First-principles data

r²SCAN+rVV10 gives trigonal Sn3Si5C8 in P3m1 a unit cell dimension a of 2.997 angstrom, a lattice parameter c of 26.94 angstrom, a ρ_calc of 4.694 g/cm³, a mean nearest-neighbour (NN) spacing of 1.886 angstrom, a distance from silicon to the closest atom in its first coordination shell of 1.814 angstrom and a longest Si bond length in the first coordination shell of 1.905 angstrom. DFT (r2SCAN) predicts that orthorhombic Al8SiCN4S2 in Amm2 (-1.5% strain applied along the [100] axis) has a unit cell dimension a of 6.727 angstrom, a lattice parameter b of 6.760 angstrom, a lattice parameter c of 9.621 angstrom, a ρ_calc of 2.855 g/cm³, a mean nearest-neighbour (NN) spacing of 2.006 angstrom and a distance from silicon to the closest atom in its first coordination shell of 2.265 angstrom. DFT (PBEsol) predicts that monoclinic FePd4Ni4 in C2/m has a unit cell dimension a of 8.114 angstrom, a lattice parameter b of 3.732 angstrom, a lattice parameter c of 7.767 angstrom, a ρ_calc of 10.56 g/cm³, a mean nearest-neighbour (NN) spacing of 2.535 angstrom and a conventional-cell β of 106.8 degrees. DFT (r2SCAN) predicts that trigonal Zr2Ni4GaSb in P-3m1 (+1% strain applied along the [1-100] axis) has a unit cell dimension a of 4.161 angstrom, a lattice parameter c of 8.155 angstrom, a ρ_calc of 8.325 g/cm³, a mean nearest-neighbour (NN) spacing of 2.529 angstrom, a distance from antimony to the closest atom in its first coordination shell of 2.523 angstrom and a longest Sb bond length in the first coordination shell of 2.531 angstrom. r²SCAN+D3(BJ) gives monoclinic GeF4 in C2/c (remark: doubtful) a unit cell dimension a of 8.943 angstrom, a lattice parameter b of 4.270 angstrom and a lattice parameter c of 8.189 angstrom. DFT (r2SCAN) gives rhombohedral AlB4Sb3As2 in R3m a unit cell dimension a of 3.674 angstrom, a lattice parameter c of 46.70 angstrom, a ρ_calc of 5.341 g/cm³ and a mean nearest-neighbour (NN) spacing of 2.228 angstrom. DFT (r2SCAN) predicts that NiIrCu6 in P4/mmm (+1% biaxial strain in the (001) plane) has a unit cell dimension a of 5.211 angstrom, a lattice parameter c of 3.471 angstrom, a ρ_calc of 11.14 g/cm³, a mean nearest-neighbour (NN) spacing of 2.511 angstrom, a distance from nickel to the closest atom in its first coordination shell of 2.490 angstrom and a longest Ni bond length in the first coordination shell of 2.605 angstrom. DFT (r2SCAN) gives tetragonal Nb8Au in I4/mmm a unit cell dimension a of 9.739 angstrom, a lattice parameter c of 3.403 angstrom, a ρ_calc of 9.675 g/cm³, a mean nearest-neighbour (NN) spacing of 2.834 angstrom, a distance from niobium to the closest atom in its first coordination shell of 2.808 angstrom and a longest Nb bond length in the first coordination shell of 3.403 angstrom. DFT (r2SCAN) gives monoclinic Ga2Al3P5 in Cm a unit cell dimension a of 12.81 angstrom, a lattice parameter b of 3.866 angstrom, a lattice parameter c of 9.461 angstrom, a ρ_calc of 3.056 g/cm³, a mean nearest-neighbour (NN) spacing of 2.365 angstrom and a conventional-cell β of 119.5 degrees. r²SCAN+D3(BJ) predicts that trigonal Hf2SnS4Se2 in P3m1 (under biaxial strain of +1.5% in the (0001) plane) has a unit cell dimension a of 3.735 angstrom, a lattice parameter c of 17.88 angstrom, a ρ_calc of 5.855 g/cm³, a mean nearest-neighbour (NN) spacing of 2.591 angstrom, a distance from selenium to the closest atom in its first coordination shell of 2.674 angstrom and a longest Se bond length in the first coordination shell of 2.682 angstrom. r²SCAN+rVV10 predicts that Ge2H12B2N2 in P21/c (at 1 GPa) has a unit cell dimension a of 4.352 angstrom, a lattice parameter b of 7.154 angstrom, a lattice parameter c of 10.98 angstrom, a ρ_calc of 2.184 g/cm³, a mean nearest-neighbour (NN) spacing of 1.254 angstrom and a distance from boron to the closest atom in its first coordination shell of 1.214 angstrom. DFT (PBEsol) gives hexagonal Pd3Ni13 in P-6m2 (P = 2.5 GPa) a unit cell dimension a of 5.016 angstrom, a lattice parameter c of 8.175 angstrom, a ρ_calc of 10.09 g/cm³, a mean nearest-neighbour (NN) spacing of 2.456 angstrom, a distance from palladium to the closest atom in its first coordination shell of 2.508 angstrom and a longest Pd bond length in the first coordination shell of 2.555 angstrom. DFT (r2SCAN) gives SrAuGe2 in Cmcm a unit cell dimension a of 4.585 angstrom, a lattice parameter b of 18.50 angstrom, a lattice parameter c of 4.333 angstrom, a ρ_calc of 7.770 g/cm³ and a mean nearest-neighbour (NN) spacing of 2.769 angstrom. DFT (r2SCAN) gives Sn3As4 in P-43m (at 1 GPa) a unit cell dimension a of 5.774 angstrom, a ρ_calc of 5.656 g/cm³, a mean nearest-neighbour (NN) spacing of 2.641 angstrom, a distance from tin to the closest atom in its first coordination shell of 2.641 angstrom, a longest Sn bond length in the first coordination shell of 2.641 angstrom and a relative volume change of -2.208 %. r²SCAN+D3(BJ) gives orthorhombic PtNO2F6 in Cmmm (+0.8% strain applied along the [010] axis) a unit cell dimension a of 6.527 angstrom, a lattice parameter b of 6.932 angstrom, a lattice parameter c of 5.517 angstrom, a ρ_calc of 4.724 g/cm³, a mean nearest-neighbour (NN) spacing of 1.672 angstrom and a distance from fluorine to the closest atom in its first coordination shell of 1.896 angstrom. DFT (r2SCAN) gives YZr2N3 in I4/mmm a unit cell dimension a of 3.312 angstrom, a lattice parameter c of 14.02 angstrom, a ρ_calc of 6.769 g/cm³ and a mean nearest-neighbour (NN) spacing of 2.285 angstrom. rVV10 gives triclinic C6H8Al2O4 in P-1 (P = 4.5 GPa) a unit cell dimension a of 4.922 angstrom, a lattice parameter b of 4.857 angstrom, a lattice parameter c of 7.282 angstrom, a ρ_calc of 1.949 g/cm³, a mean nearest-neighbour (NN) spacing of 1.156 angstrom and a distance from aluminum to the closest atom in its first coordination shell of 1.745 angstrom. DFT (PBEsol) predicts that anti-ThCr2Si2-type Gd2BiO2 has a unit cell dimension a of 3.871 angstrom, a lattice parameter c of 13.49 angstrom, a ρ_calc of 9.127 g/cm³, a mean nearest-neighbour (NN) spacing of 2.502 angstrom, a distance from bismuth to the closest atom in its first coordination shell of 3.536 angstrom and a longest Bi bond length in the first coordination shell of 3.888 angstrom. In experiments on it, a = 3.918 Å (powder). hybrid DFT (HSE06) gives trigonal InAl5As3P3 in P3m1 a unit cell dimension a of 3.986 angstrom, a lattice parameter c of 19.59 angstrom, a ρ_calc of 3.496 g/cm³, a mean nearest-neighbour (NN) spacing of 2.411 angstrom, a distance from phosphorus to the closest atom in its first coordination shell of 2.370 angstrom and a longest P bond length in the first coordination shell of 2.417 angstrom. DFT (r2SCAN) predicts that hexagonal Sr3Pt in P6_322 has a unit cell dimension a of 7.429 angstrom, a lattice parameter c of 7.111 angstrom, a ρ_calc of 4.476 g/cm³ and a mean nearest-neighbour (NN) spacing of 3.014 angstrom. hybrid DFT (HSE06) gives orthorhombic La3TiO4Cl5 in Pnma (under biaxial strain of -3% in the (100) plane) a unit cell dimension a of 17.45 angstrom, a lattice parameter b of 3.934 angstrom, a lattice parameter c of 14.31 angstrom, a ρ_calc of 4.771 g/cm³, a mean nearest-neighbour (NN) spacing of 2.394 angstrom and a distance from lanthanum to the closest atom in its first coordination shell of 2.224 angstrom. Measurements on La3TiO4Cl5 (Pnma) find a = 16.76, b = 4.099, c = 14.634 Å (single crystal, single-crystal structure determination, on the paper's own axes). r²SCAN+rVV10 gives HfTaTeSSe2 in Pm (+2.4% biaxial strain in the (001) plane) a unit cell dimension a of 6.438 angstrom, a lattice parameter b of 3.707 angstrom, a lattice parameter c of 25.00 angstrom, a ρ_calc of 7.539 g/cm³, a mean nearest-neighbour (NN) spacing of 2.620 angstrom and a distance from tantalum to the closest atom in its first coordination shell of 2.511 angstrom. DFT (r2SCAN) predicts that rhombohedral Sc2InS in R3m has a unit cell dimension a of 3.555 angstrom, a lattice parameter c of 23.10 angstrom, a ρ_calc of 4.665 g/cm³, a mean nearest-neighbour (NN) spacing of 2.682 angstrom, a distance from indium to the closest atom in its first coordination shell of 3.118 angstrom and a longest In bond length in the first coordination shell of 3.125 angstrom. hybrid DFT (HSE06) predicts that Cd5S3Te2 in Imm2 (+1.5% biaxial strain in the (010) plane) has a unit cell dimension a of 4.413 angstrom, a lattice parameter b of 21.60 angstrom, a lattice parameter c of 6.199 angstrom, a ρ_calc of 5.133 g/cm³, a mean nearest-neighbour (NN) spacing of 2.616 angstrom and a distance from cadmium to the closest atom in its first coordination shell of 2.548 angstrom. DFT (PBEsol) predicts that monoclinic VMo2S4 in C2/m (+2.4% strain applied along the [001] axis) has a unit cell dimension a of 12.47 angstrom, a lattice parameter b of 3.142 angstrom, a lattice parameter c of 6.101 angstrom, a ρ_calc of 5.683 g/cm³, a mean nearest-neighbour (NN) spacing of 2.373 angstrom and a distance from sulfur to the closest atom in its first coordination shell of 2.364 angstrom. DFT (PBEsol) gives orthorhombic Ta2O5 in Pmmn a unit cell dimension a of 3.845 angstrom, a lattice parameter b of 13.02 angstrom, a lattice parameter c of 3.866 angstrom, a ρ_calc of 7.584 g/cm³, a mean nearest-neighbour (NN) spacing of 1.932 angstrom and a distance from tantalum to the closest atom in its first coordination shell of 1.903 angstrom. Experiment gives Ta2O5 (α, orthorhombic (low)) a density of 8.3 g/cm³. DFT (r2SCAN) predicts that monoclinic Pb2CdSnSe2S2 in Pm has a unit cell dimension a of 7.279 angstrom, a lattice parameter b of 4.182 angstrom, a lattice parameter c of 20.34 angstrom, a ρ_calc of 6.979 g/cm³ and a conventional-cell β of 90.20 degrees. DFT (PBEsol) predicts that MgIn2 in I4/mmm (+3% uniaxial strain along [110]) has a unit cell dimension a of 3.303 angstrom, a lattice parameter c of 13.02 angstrom, a ρ_calc of 5.945 g/cm³, a mean nearest-neighbour (NN) spacing of 3.107 angstrom, a distance from indium to the closest atom in its first coordination shell of 3.107 angstrom and a longest In bond length in the first coordination shell of 3.303 angstrom. DFT (r2SCAN) gives monoclinic Ge5Si5C2 in Cm a unit cell dimension a of 19.10 angstrom, a lattice parameter b of 3.638 angstrom, a lattice parameter c of 6.431 angstrom, a ρ_calc of 4.150 g/cm³, a mean nearest-neighbour (NN) spacing of 2.144 angstrom and a conventional-cell β of 109.2 degrees. r²SCAN+D3(BJ) predicts that rhombohedral Hf2TaSe6 in R-3 (under biaxial strain of -1.6% in the (0001) plane) has a unit cell dimension a of 6.217 angstrom, a lattice parameter c of 18.77 angstrom, a ρ_calc of 8.024 g/cm³, a mean nearest-neighbour (NN) spacing of 2.606 angstrom, a distance from selenium to the closest atom in its first coordination shell of 2.596 angstrom and a longest Se bond length in the first coordination shell of 2.641 angstrom. hybrid DFT (HSE06) predicts that tetragonal SiGeO4 in I-4 has a unit cell dimension a of 5.042 angstrom, a lattice parameter c of 7.470 angstrom, a ρ_calc of 2.881 g/cm³, a mean nearest-neighbour (NN) spacing of 1.636 angstrom, a distance from germanium to the closest atom in its first coordination shell of 1.728 angstrom and a longest Ge bond length in the first coordination shell of 1.728 angstrom. hybrid DFT (HSE06) predicts that orthorhombic InGa4P3Sb2 in Imm2 has a unit cell dimension a of 4.089 angstrom, a lattice parameter b of 4.114 angstrom, a lattice parameter c of 29.20 angstrom, a ρ_calc of 4.936 g/cm³, a mean nearest-neighbour (NN) spacing of 2.471 angstrom and a distance from indium to the closest atom in its first coordination shell of 2.549 angstrom.